Computed values

BaCuTe2 in No. 129 by DFT (LDA) → volume per atom 27.1 A^3/atom
alpha-BeCl2 in No. 72 by r2SCAN+D3 → volume per atom 21.9 A^3/atom [measured: volume = 22.58 Å³/atom (diffraction)]